2H-SiGe was studied in GW (G0W0 from PBE), where its calculated bandgap energy equals 0.9 eV. Experiment gives Si0.5Ge0.5 (alloy, amorphous) an optical gap of 1.43 eV (film, hydrogenated a-Si,Ge:H, about 50 at.% Ge, magnetron sputtered, Tauc plot).
AlGaSe₃ in Pmn2₁ was studied in r2SCAN, where its calculated bandgap energy equals 1.1 eV.
silver aluminium oxide (AgAlO₂) in P4/mmm (keeping the AgGaO₂ lattice) was studied in r2SCAN, where its calculated bandgap energy equals 0.0 eV. When AgAlO2 (Pna21) is measured, the optical gap is 2.8 eV (give or take 0.1, at an unstated temperature, by diffuse reflectance, on a powder).
Within GW (G0W0 from PBE), HgTe in P3221 (+1% biaxial strain in the (0001) plane) is found to have a calculated bandgap energy of 1.3 eV. Experiment gives unstrained HgTe (phase not stated) a band gap of 0.0 eV (zero-gap material).
Within HSE06, sodium metaniobate (NaNbO₃) in R3m is found to have a calculated bandgap energy of 3.9 eV. In experiments on NaNbO3 (Pbcm), the band gap is 3.78 eV (295 K, spectroscopic ellipsometry).
Within PBE, NbRh6Ge6 in P6/mmm is found to have a calculated bandgap energy of 0.0 eV.
NbZrN₂ in Imma (+1% strain applied along the [100] axis) was studied in r2SCAN, where its calculated bandgap energy equals 0.0 eV.
Within revTPSS, Zn₂MgO₃ in Imm2 (-2.4% strain applied along the [001] axis) is found to have a calculated bandgap energy of 1.4 eV. Experiment gives Zn2MgO3 (alloy, P63mc) a band gap of 3.99 eV (film, optical transmission).
Within HSE06@PBE, gamma-indium(II) selenide (at a pressure of 1.5 GPa) is found to have a calculated bandgap energy of 0.9 eV. Experimentally, InSe (rhombohedral, R3m) at ambient pressure has a band gap of 1.32 eV (indirect).
Cd₃PbSe₂Te₂ in Pm was studied in HSE06@PBE, where its calculated bandgap energy equals 1.5 eV.
ScInN2 in P4/mmm was studied in GW (G0W0 from PBE), where its calculated bandgap energy equals 0.8 eV.
Within PBEsol, ScGe₂SbTe₅ in P3m1 is found to have a calculated bandgap energy of 0.4 eV.
Within HSE06@PBE, AlGa₂P₃ in Cc (+2.25% strain applied along the [001] axis) is found to have a calculated bandgap energy of 2.2 eV.
CdSiN₂ in P3m1 (at a pressure of 3 GPa) was studied in PBEsol, where its calculated bandgap energy equals 0.0 eV.
GaZr₃Hf₂ in P6̄m2 was studied in PBE, where its calculated bandgap energy equals 0.0 eV.
Within AM05, mercury thioindate (HgIn₂S₄) in I4̄ is found to have a calculated bandgap energy of 1.2 eV. In experiments on HgIn2S4 (spinel, Fd-3m), the band gap is 2.0 eV (300 K, direct, optical).
Within PBEsol, defect chalcopyrite zinc selenogallate in I4̄ (sheared by +2.25% between the [110] and [001] axes) is found to have a calculated bandgap energy of 1.4 eV. When unstrained ZnGa2Se4 (defect chalcopyrite, I-4) is measured, the band gap is 2.2 eV (298 K, approximate).
Within r2SCAN, gamma-titanium monohydride in P4₂/mmc is found to have a calculated bandgap energy of 0.0 eV.
A two-dimensional structure of InSbSeTe₂ (keeping the BiSbSeTe₂ lattice) was studied in HSE06@PBE, where its calculated bandgap energy equals 1.1 eV.
Within r2SCAN, anti-Ruddlesden-Popper Sr₄P₂O is found to have a calculated bandgap energy of 1.6 eV.
alpha-manganous sulfate (in the ferromagnetic phase) was studied in HSEsol, where its calculated bandgap energy equals 4.9 eV.
Au₂K₃Rb₃O₂ in P4̄m2 was studied in PBE, where its calculated bandgap energy equals 0.2 eV.
Fe3Pt3PdNi5 in Pm was studied in PBE, where its calculated bandgap energy equals 0.0 eV.
Au2V3S6Te in P-62m (on the lattice of Ag2V3S6Te) was studied in WC, where its calculated bandgap energy equals 0.0 eV.